Calculated properties

According to PBE0, trigonal CdHgSTe (space group P3m1) (uniaxial strain ε = -0.5% along [0001]) has a calculated E$_{g}$ of 0.49 eV.
Experiment gives LiI (P63mc) an optical gap of 6.12 eV (film, exciton spectrum). At the GW (G0W0@PBE) level, hexagonal LiI (under biaxial strain of -1.5% in the (0001) plane) shows a calculated E$_{g}$ of 6.40 eV.
In experiments on unstrained HfO2 (phase not stated), the band gap is 5.6 eV. At the GW (G0W0@PBE) level, tetragonal HfO$_{2}$ (space group P4$_{2}$/nmc) (under biaxial strain of -1% in the (001) plane) shows a calculated E$_{g}$ of 6.35 eV.
At the DFT (PBE) level, Be2LuN2Cl (space group P-6m2) shows a calculated E$_{g}$ of 0.98 eV.
According to LAK, rhombohedral AgAl (space group R$\bar{3}$m) has a calculated E$_{g}$ of 0.00 eV.
According to HSE06@PBE, cubic OsGe (space group P2$_{1}$3) (under biaxial strain of +1.6% in the (111) plane) has a calculated E$_{g}$ of 0.77 eV.
At the DFT (PBE) level, C15 NaPt$_{2}$ shows a calculated E$_{g}$ of 0.00 eV.
At the DFT (PBEsol) level, tetragonal CdPbSe$_{2}$ (space group P4mm) (at p = 2 GPa) shows a calculated E$_{g}$ of 0.00 eV.
At the DFT (PBEsol) level, tetragonal LiSrN (space group P4$_{2}$/mmc) shows a calculated E$_{g}$ of 0.23 eV.
At the DFT (PBE) level, orthorhombic MoFe (space group Cmme) (uniaxial strain ε = +1% along [100]) shows a calculated E$_{g}$ of 0.00 eV.
In the lab, unstrained RuAl (Pm-3m) shows a band gap of 0 eV (metallic, no gap). According to WC+SOC, CsCl-type RuAl (under biaxial strain of +0.75% in the (111) plane) has a calculated E$_{g}$ of 0.00 eV.
In the lab, BeS (F-43m) shows a band gap of 5.5 eV. According to DFT (PBEsol), zinc blende BeS has a calculated E$_{g}$ of 2.92 eV.